Computed values

Task: estimate the G0W0 with spin-orbit coupling result for ordered SrSe0.75S0.25 (No. 166).
Answer: calculated band gap 3.91 eV

Task: estimate the r2SCAN meta-GGA result for NbSi (No. 63).
Answer: calculated band gap 0.00 eV

Q: What does GW (G0W0@r2SCAN) give for aluminum tetraoxycarbide (No. 36)?
A: The calculated band gap is 6.25 eV.

Q: What does DD-RSH-CAM with spin-orbit coupling give for copper(I) sulfide (No. 96)?
A: The calculated band gap is 1.76 eV.
Experimentally, Cu2S (P21/c) has a band gap of 1.2 eV (p-type).

Task: estimate the HSE06 hybrid DFT result for TmSbO4 (P-1) (remark: 4f levels left out).
Answer: calculated band gap 4.33 eV

Q: What does r2SCAN meta-GGA give for rock-salt HgS (Fm-3m)?
A: The calculated band gap is 0.00 eV.
When HgS (red, P3121) is measured, the band gap is 2.07 eV.

Q: What does r2SCAN+rVV10 give for icosahedral boron arsenide (B6As)?
A: The calculated band gap is 2.85 eV.
Experimentally, B6As (R-3m) has a band gap of 3.47 eV (0 K, photoluminescence at 8-294 K).

Task: estimate the r2SCAN meta-GGA result for Er5As4Se (No. 71) (remark: 4f levels left out).
Answer: calculated band gap 0.00 eV